Calculated properties

DFT (PBE) run on TaIrO4 [P2_1/c] finished: volume = 10.5 Å³/atom
MACE-MPA-0 (machine-learned potential) run on BaAu2O4 [I4_1/a] finished: volume = 16.1 Å³/atom; vs experiment: volume = 15.14 Å³/atom (diffraction)
DFT (PBEsol) run on triiron tetrasulfide [Fd-3m] finished: volume = 14.3 Å³/atom; vs experiment: Fe3S4 (R-3m): volume = 17.13 Å³/atom (diffraction)
GFN1-xTB (tight binding) run on ordered Ge0.5Si2.5N4 [R-3m], under biaxial strain of +1.6% in the (0001) plane finished: volume = 9.4 Å³/atom
PET-OMat-S (machine-learned potential) run on platinum ditelluride [Pa-3] finished: volume = 24.9 Å³/atom; vs experiment: PtTe2 (P-3m1): volume = 24.43 Å³/atom (diffraction)
CHGNet 0.3.0 (machine-learned potential) run on CoNiSi4 [P4/mmm], at p = 3 GPa finished: volume = 12.7 Å³/atom
DFT (PBE) run on cobalt monoboride [Cmcm] finished: volume = 7.8 Å³/atom; vs experiment: CoB (Pnma): volume = 7.86 Å³/atom (diffraction)
MACE-MPA-0 (machine-learned potential) run on Te [Pm-3m], -1.5% biaxial strain in the (110) plane finished: volume = 32.3 Å³/atom; vs experiment: unstrained Te (P3221): volume = 33.77 Å³/atom (diffraction)
MACE-MPA-0 (machine-learned potential) run on Nb4VN5 [I4/mmm] finished: volume = 10.6 Å³/atom
DFT (PBEsol) run on Ta3WC2 [P-3m1], P-3m1 order with 12% unlike pairs finished: volume = 13.3 Å³/atom
DFT (PBEsol) run on PtNiAl3 [P3m1], at 8 GPa finished: volume = 14.1 Å³/atom
MACE-MPA-0 (machine-learned potential) run on CrWN2 [P-3m1] finished: volume = 9.2 Å³/atom